Simulation summary

* Ti6InBi intermetallic (Amm2): r2SCAN meta-GGA modulus of rigidity 41 GPa, Young's modulus of elasticity 107 GPa
* MoNi8 (I4/mmm), wavelength: 633, thickness: 10: PBEsol, from the optical spectrum Drude plasma frequency 3.88 eV
* TiAuAl intermetallic (P6_3/mmc): r2SCAN meta-GGA largest local moment 0.81 μ_B, saturation magnetization 0.00 T, absolute value of the spin polarization at EF 0.00 %, energy advantage of parallel spin alignment over the best alternative arrangement -13 meV per magnetic atom
* scandium chromium bromide (ScCrBr6) (P-31c): Boltzmann equation in r2SCAN+U+rVV10 coherence fraction κC/κL at room temperature (r2SCAN+U, BTE) 5.57 %, mean phonon linewidth normalized by frequency (Γ/ω) at room temperature in r2SCAN+U with dispersion corrections 1.7 %
* Ti6VIr5 intermetallic (Cmmm): r2SCAN, with independent particles 248 nm k value of the film 3.40, real part of the film's complex refractive index at 248 nm 2.13
* As2Li4NiO8 (P2_1/c): r2SCAN+U (remark: the magnetic order is undecided) largest local moment 1.68 μ_B, saturation magnetization 0.13 T, energy advantage of parallel spin alignment over the best alternative arrangement 0.0 meV per magnetic atom
* TaS2 (P63/mmc): r2SCAN meta-GGA enthalpy of formation -1.20 eV/atom; vs experiment: formation enthalpy = -354 kJ/mol (powder, Kubaschewski's thermochemical tables)
* copper zinc silicide (Cu5Zn2Si) (I4/mmm): r2SCAN meta-GGA bulk elastic modulus 147 GPa